Calculated properties

SevenNet-l3i5 (machine-learned potential) predicts that Zr₁₀AlSi₆Sn in P-31m has an incompressibility of 122 GPa.
MACE-MPA-0 (machine-learned potential) gives Sc₂GaN₃ in P-3m1 an incompressibility of 203 GPa.
PET-OMAD-S (machine-learned potential) predicts that ordered Hf₀.₅Zr₂.₅Ti₂Si₃ in Amm2 has an incompressibility of 124 GPa.
MACE-MPA-0 (machine-learned potential) gives TiP in Fm-3m an incompressibility of 114 GPa.
MACE-MPA-0 (machine-learned potential) gives ordered Mg₀.₈Zn₀.₂O in I4/mmm an incompressibility of 153 GPa.
PET-OMat-S (machine-learned potential) gives Ag₅CuSn₂ in Pmm2 an incompressibility of 74 GPa.
DFT (LDA) gives ordered Mg₀.₇₅Zn₀.₂₅O in P4/mmm (remark: doubtful) an incompressibility of 177 GPa.
MACE-MPA-0 (machine-learned potential) gives MoMn3Ge4 in R3 an incompressibility of 103 GPa.
PET-OMat-S (machine-learned potential) predicts that NaGeI₃ in P2₁/m has an incompressibility of 4 GPa.
PBE+D3(BJ) gives Rb₂Cs₂PCl in R-3m an incompressibility of 10 GPa.
PET-OMat-S (machine-learned potential) gives CaZrNi₆B in P4mm an incompressibility of 147 GPa.
PET-OMAD-S (machine-learned potential) gives CdSnSSe in Pmm2 an incompressibility of 52 GPa.
In experiments on CoO (Fm-3m), the bulk modulus is 180 GPa (in the paramagnetic phase). PET-OMat-S (machine-learned potential) gives rock-salt CoO (remark: not the ground state) an incompressibility of 163 GPa.
MACE-MPA-0 (machine-learned potential) predicts that L12 HfAl₃ has an incompressibility of 116 GPa.
Experiment gives Si3N4 (P63/m) a bulk modulus of 259 GPa (single crystal, from elastic constants measured by Brillouin scattering). SevenNet-l3i5 (machine-learned potential) gives β-Si₃N₄ (started as P63/m) an incompressibility of 228 GPa.
SevenNet-0 (machine-learned potential) predicts that K2BiNbO6 in P4/mmm has an incompressibility of 109 GPa.
DFT (PBE) gives Pb₂SnTiO₆ in Fm-3m an incompressibility of 152 GPa.
SevenNet-0 (machine-learned potential) gives KPdF₃ in Pm-3m an incompressibility of 63 GPa.
PET-OMat-S (machine-learned potential) predicts that MoCo₂ in Fd-3m has an incompressibility of 200 GPa.
PET-OMAD-S+D3(BJ) (machine-learned potential) gives RbLiS in P63/mmc (on the lattice of KLiS) an incompressibility of 47 GPa.
DFT (PBE) gives Ba₆GaN₅ in P6₃/mcm an incompressibility of 51 GPa.
PET-OMat-S (machine-learned potential) gives AlMoCo4 in F-43m an incompressibility of 207 GPa.
DFT (PBE) gives cubic perovskite BaMoO3 in Pm-3m an incompressibility of 178 GPa.
PET-MAD-S 1.6 (machine-learned potential) gives Hf₄AlN₃ in P6₃/mmc an incompressibility of 179 GPa.
Measurements on HfB2 (P6/mmm) find a bulk modulus of 222 GPa. DFT (PBEsol) predicts that AlB2-type HfB2 in P6/mmm has an incompressibility of 266 GPa.
Measurements on Pd3Fe (atomically ordered cubic (Cu3Au type), Pm-3m) find a bulk modulus of 188 GPa (single crystal, high-pressure single-crystal neutron diffraction). DFT (PBEsol) gives Pd₃Fe in Pm-3m (on the lattice of Ni3Fe) an incompressibility of 669 GPa.
DFT (PBEsol) gives PtNiCu₆ in P4/mmm an incompressibility of 198 GPa.
DFT (PBEsol) predicts that LaPtSb in P-6m2 has an incompressibility of 97 GPa.
PET-OMat-S (machine-learned potential) predicts that MoCoSi₄ in R-3m has an incompressibility of 162 GPa.
Measurements on MgO (phase not stated) find a bulk modulus of 163.9 GPa (single crystal, 173 K, from single-crystal elastic constants). rigid-ion Morse (force field) gives B4 MgO an incompressibility of 115 GPa.
DFT (r2SCAN) gives RuNiSi₂ in P2₁ an incompressibility of 230 GPa.
DFT (PBEsol) predicts that MgLu₂Ga in Fm-3m has an incompressibility of 62 GPa.